Computed values

| Compound | Space group | System | Theory | Remark | Result | experiment |
|---|---|---|---|---|---|---|
| NbTaN₂ | P6̄m2, #187 | at 3 GPa | PET-MAD-S 1.6 (machine-learned potential) | - | cell volume per atom 11 Å^3/atom | - |
| VNbLa₂O₈ | I4̄, #82 | - | DFT-PBEsol | - | E_f -3.1 eV/atom | - |
| cubic GeTe | - | - | HSEsol | - | calculated min. direct gap 0.332 eV | - |
| CaHCl | P6₃/mmc, #194 | - | SCAN | - | cell volume per atom 17 Å^3/atom | CaHCl (P4/nmm): volume 16.96 Å³/atom (diffraction) |
| TaTi3Ge4Si4 | C2 | - | PET-OMat-S (machine-learned potential) | - | bulk elastic modulus 135 GPa | - |
| Ga3Al2P5 | R3m | - | DFT-HSE06 | - | calculated bandgap 2.2 eV | - |
| Al₂CuCo | P4/mmm, #123 | at 6 GPa | DFT-PBE | - | electronic DOS in a window of about ±0.2 eV centered on the Fermi energy 0.433 states/eV per atom; ⟨v_F⟩ 4.980 10⁵ m/s; electron spin polarization in an energy window around E_F 5.59 % | - |
| Hf₂RbPCl₆ | P4/mmm, #123 | - | DFT-PBE | - | electronic DOS in a window of about ±0.2 eV centered on the Fermi energy 1.115 states/eV per atom | - |
| CrAgSeTe | R3m, #160 | -3% biaxial strain in the (0001) plane | DFT-r2SCAN | - | total magnetic moment per atom 0.8 Bohr magnetons per atom | - |
| Sn₇Si₅ | P3m1, #156 | -1% biaxial strain in the (0001) plane | PET-OMAD-S (machine-learned potential) | - | ΔE vs. the undeformed cell 1.742 meV per atom; avg. in-plane stress (+ = tension) -1.004 GPa | - |
| bcc Pb | - | - | DFT-PBE | - | electronic DOS in a window of about ±0.2 eV centered on the Fermi energy 0.609 states/eV per atom; ⟨v_F⟩ 12.76 10⁵ m/s | - |
| CuNa₂O₂ | Immm, #71 | - | DFT-PBE | - | cell volume per atom 14 Å^3/atom | - |
| PbGeCl₄ | R3̄m, #166 | - | PBE0@PBE | - | calculated min. direct gap 4.916 eV | - |
| Ti₂La₂O₇ | Cmc2₁, #36 | -1.5% biaxial strain in the (010) plane, other dimensions held | SevenNet-l3i5+D3(BJ) (machine-learned potential) | - | lowest zone-centre optic mode frequency (negative when imaginary) 40.23 1/cm | - |
| Sn₂Zr₂Te₃Se₅ | - | nanosheet, on the lattice of Zr2Ti2Te3Se5 | PW91 | - | vacuum work function 5.1 eV | - |
| TiFe₂BaO₆ | R3, #146 | - | PET-OMat-S (machine-learned potential) | - | polycrystalline shear modulus in the Voigt-Reuss-Hill approximation 55.51 GPa; Hill Young's modulus E_H 146.6 GPa; single-crystal elastic constant C11 254.9 GPa; single-crystal elastic constant C12 100.8 GPa; single-crystal elastic constant C13 74.42 GPa; single-crystal elastic constant C33 223.0 GPa | - |
| ZrCl4 | P2/c | -3.6% biaxial strain in the (001) plane | HSE06@PBE | - | calculated min. direct gap 5.166 eV | - |
| Ag₅FI₄ | I4/mmm, #139 | - | GFN1-xTB (tight binding) | - | cell volume per atom 28 Å^3/atom | - |
| CoVSi | F4̄3m, #216 | - | DFT-PBEsol | - | polycrystalline shear modulus in the Voigt-Reuss-Hill approximation 112.4 GPa; Hill Young's modulus E_H 285.9 GPa; single-crystal elastic constant C11 348.2 GPa; single-crystal elastic constant C12 139.8 GPa; single-crystal elastic constant C44 118.2 GPa | - |
| NiCo₃Si₈ | Pm3̄m, #221 | - | revPBE | doubtful: it includes the strain energy of another functional's geometry | E_f -0.4 eV/atom | - |
| Ga₃InSe₄ | Cm, #8 | -0.8% biaxial strain in the (100) plane | rev-vdW-DF2 | - | harmonic mean of the directional hole effective masses 0.179 m0; ΔE vs. the undeformed cell 1.115 meV per atom; avg. in-plane stress (+ = tension) -0.778 GPa | - |
| rocksalt MgSe | Fm3̄m, #225 | - | DFT (LDA) | - | calculated min. direct gap 2.191 eV | MgSe (zinc blende, F-43m): band gap 4.05 eV (300 K) |
| YB₃O₆ | Ibam, #72 | - | DFT-r2SCAN | - | harmonic mean of the directional hole effective masses 2.275 m0 | - |
| B₃N₂P | Imm2, #44 | -0.8% uniaxial strain along [100] | DFT-r2SCAN | - | lattice constant a 2.765 Å; b-axis length 8.424 Å; c lattice constant 3.954 Å; density ρ 3.296 g cm⁻³; average distance from each atom to its closest neighbor 1.644 Å; minimum distance from N to its nearest neighbors 1.598 Å | - |
| Zn₃CdS₄ | P4̄3m, #215 | - | MACE-MPA-0+D3(BJ) (machine-learned potential) | - | cell volume per atom 21 Å^3/atom | - |
| Al₂Ga₃InP₆ | P4̄m2, #115 | -2% biaxial strain in the (110) plane | DFT-PBEsol | - | lattice constant a 3.902 Å; c lattice constant 16.25 Å; density ρ 3.786 g cm⁻³; average distance from each atom to its closest neighbor 2.363 Å; minimum distance from Al to its nearest neighbors 2.355 Å; longest Al bond length in the first coordination shell 2.355 Å | - |
| Ti₂VHfO₈ | Cmm2, #35 | +1% biaxial strain in the (100) plane | optB86b-vdW | doubtful | electron spin polarization in an energy window around E_F 90.86 % | - |
| GaAl₂BAs₄ | P4̄2m, #111 | -1.2% biaxial strain in the (001) plane | GFN1-xTB (tight binding) | - | ΔE vs. the undeformed cell 2.037 meV per atom; avg. in-plane stress (+ = tension) -1.397 GPa | - |
| cubic K₂TeCl₆ | Fm3̄m, #225 | - | DFT-PBEsol | - | cell volume per atom 28 Å^3/atom | volume 28.96 Å³/atom (diffraction) |
| Sb₄NCl | P3m1, #156 | - | rev-vdW-DF2 | - | density ρ 6.088 g cm⁻³; average distance from each atom to its closest neighbor 2.731 Å; lattice constant a 3.789 Å; c lattice constant 23.54 Å; average distance from the Cl site to its first coordination shell 3.425 Å | - |
| TaN | P6₃/mmc, #194 | - | DFT-r2SCAN | - | electronic DOS in a window of about ±0.2 eV centered on the Fermi energy 0.240 states/eV per atom | - |
| Na₂Rb₂Se₃S₃ | Cm, #8 | - | DFT-PBE | - | harmonic mean of the directional hole effective masses 1.826 m0 | - |